Simulation summary

| compound | symmetry | case | theory | remark | result | measured |
|---|---|---|---|---|---|---|
| GaAl₂N₃ | P3m1 | neutral gallium-on-aluminum antisite defect (site 3 of 4), pure-element reservoirs, 48-atom supercell | MACE-MPA-0+D3(BJ) (machine-learned potential) | - | defect formation energy 1.86 eV | - |
| MnFeSb | P-62m | - | DFT (PBEsol) | - | electronic density of states near the Fermi level (within about 0.4 eV) 0.766 states/eV per atom; spin polarisation in the vicinity of the Fermi level -46.91 %; largest on-site spin moment 3.056 μ_B | - |
| ZrBeSi | P6₃/mmc | neutral silicon vacancy defect, pure-element reservoirs, 24-atom supercell | DFT (PBE) | doubtful: it includes the strain energy of another functional's geometry | defect formation energy 3.47 eV | - |
| Cd₂STe | P3m1 | substitutional antimony on the sulfur site, doped with 16.7% antimony, biaxially strained by +3% in the ordered crystal's own (0001) plane | r2SCAN meta-GGA | - | largest on-site spin moment 0.238 μ_B | - |
| ruthenium diboride (RuB₂) | Pmmn | neutral boron self-interstitial, 24-site supercell | r2SCAN meta-GGA | - | electronic density of states near the Fermi level (within about 0.4 eV) 0.258 states/eV per atom | - |
| IrCuAl₂ | - | slab cut parallel to the (110) plane, thickness of about 8 Å, with substitution of the outermost Al by Ti | DFT (PBE) | - | electronic density of states near the Fermi level (within about 0.2 eV) 0.622 states/eV per atom; spin polarisation in the vicinity of the Fermi level 3.20 %; largest on-site spin moment 0.042 μ_B | - |
| Ge₂SSe | Pmc2₁ | two-dimensional (2D) nanosheet, 4L | rev-vdW-DF2 | - | calculated minimum vertical band gap 0.929 eV | bulk Ge2SSe (alloy, Pnma): smallest direct gap = 1.38 eV (polarised absorption and photoreflectance) |
| half-Heusler lithium zinc phosphide | - | substitutional gallium on the zinc site, with 6.25% gallium | DFT (PBEsol) | - | length of lattice vector a 5.676 angstrom; average distance from the dopant site to its 4 nearest neighbors 2.494 angstrom; atomic volume change ΔΩ/Ω_0 0.834 % | - |
| W₃MoTe₇Se | Pm | - | DFT (PBE) | - | electronic density of states near the Fermi level (within about 0.4 eV) 0.308 states/eV per atom | - |
| Ag₉In₂Sn | P2/m | substitutional magnesium on the silver site (site 4 of 4), substitution level 1/18 | r2SCAN meta-GGA | - | ΔE_sub -0.38 eV | - |
| AlGaCl₆ | - | substitutional lead on the gallium site in a sheet, substitution level 1/4 | DFT (PBEsol) | - | length of lattice vector a 6.103 angstrom; thickness d from the bottommost to the topmost atom 2.903 angstrom; average distance from the dopant site to its 6 nearest neighbors 2.678 angstrom; ΔA_atom/A_atom 4.054 % | - |
| Y2Pd2Pb | P4/mbm | (100) surface, 7.7 Å film | PET-OMAD-S (machine-learned potential) | - | surface formation energy 1.15 J m⁻² | - |
| HgZnS₂ | R3m | (11-20) facet, 5.9 Å thick layer | DFT (PBEsol) | - | surface formation energy 0.35 J m⁻² | - |
| NiAl3 | R-3m | - | DFT (PBE) | - | electronic density of states near the Fermi level (within about 0.2 eV) 0.345 states/eV per atom | - |
| CoNi₃Ge₂Si₂ | Pm | - | DFT (PBE) | - | electronic density of states near the Fermi level (within about 0.4 eV) 0.344 states/eV per atom | - |
| YInSc₃AlN₆ | Cm | - | PET-OMat-S (machine-learned potential) | - | formation energy -1.36 eV per atom | - |
| InAlN₂ | Pna2₁ | (100) facet, 14.3 Å thick layer | HSE06@PBE | - | calculated minimum vertical band gap 2.308 eV | Al0.5In0.5N (alloy, wurtzite, P63mc): optical gap = 2.56 eV (film, sputtered on sapphire, degenerate n-type 10^20-10^21 cm-3, Burstein-Moss shifted) |
| CoSBr | Pmmn | two-dimensional (2D) nanosheet, number of layers: 1 | rev-vdW-DF2 | - | nearest-neighbor distance averaged over all atoms 2.286 angstrom; thickness d from the bottommost to the topmost atom 5.426 angstrom; length of lattice vector a 3.376 angstrom; cell length b 4.383 angstrom | - |
| bismuth telluride (Bi₂Te₃) | R-3m | two-dimensional (2D) nanosheet, number of layers: 1 | HSE06 hybrid DFT | - | EA 4.25 eV | Bi2Te3 (R-3m): electron affinity = 5.2 eV |
| AlGa3As4 | Pm-3m | - | rSCAN | - | electronic density of states near the Fermi level (within about 0.4 eV) 0.484 states/eV per atom | - |
| Cd₅SSe₄ | Cm | substitutional silver on the cadmium site (site 2 of 5), substitution level 1/15 | DFT (PBEsol) | - | calculated maximum gap around the Fermi energy 0.229 eV; calculated energy of the lowest unoccupied state relative to the highest occupied state 0.000 eV | - |
| HfTa4C5 | Immm | neutral Ta vacancy (site 1 of 2), 30-atom cell | DFT (PBE) | - | average outward movement of the atoms coordinating the defect site 0.044 angstrom; largest displacement of a host atom 0.081 angstrom | - |
| BaSrBi₄O₈ | - | two-dimensional (2D) nanosheet | HSEsol | - | calculated band gap 3.91 eV | - |
| Ga₃InN₄ | Cm | - | DFT (PBEsol) | - | electron band mass 0.12 m₀ | - |
| LuYO3 | P3m1 | Zr substituting for Lu, under +1% of biaxial strain in the (0001) plane, 1 in 6 | DFT (PBEsol) | - | calculated maximum gap around the Fermi energy 3.834 eV; calculated energy of the lowest unoccupied state relative to the highest occupied state 0.000 eV | - |
| InGaSe₂ | P3m1 | - | HSE06 hybrid DFT | - | calculated band gap 1.15 eV | - |
| GaAl5N6 | Cm | C substituting for N (site 6 of 6), 8.33% C | DFT (PBE) | doubtful: the moment doesn't fit the electron count, so bands are partly filled on this k-mesh | total spin magnetic moment of the cell 0.881 μ_B; largest on-site spin moment 0.255 μ_B | - |
| RhPt₃ | Pm-3m | - | DFT (PBEsol) | - | electronic density of states near the Fermi level (within about 0.4 eV) 1.570 states/eV per atom; direction-averaged ω_p 8.292 eV; ⟨ρλ⟩ (orientational average) 3.534 10⁻¹⁶ Ω m²; alloy formation energy referenced to the Fm-3m phases of platinum and rhodium -8.453 meV atom⁻¹ | - |
| GaBP₂ | P-4m2 | - | optB88-vdW | - | mean atomic volume 16.1 Å3/atom | - |
| B2 NiAl | Pm-3m | (110) surface, 12.1 Å film | PW91 | doubtful: it includes the strain energy of another functional's geometry | surface formation energy 1.48 J m⁻² | - |
| 1T-tin diselenide | - | two-dimensional (2D) nanosheet, 3L | HSEsol | - | EA 5.27 eV | SnSe2 (P-3m1): electron affinity = 5.18 eV (n-type) |
| CeZnSbO | P4/nmm | (100) surface, 8.2 Å film | DFT (PBEsol) | - | net magnetization 0.25 μ_B/atom | - |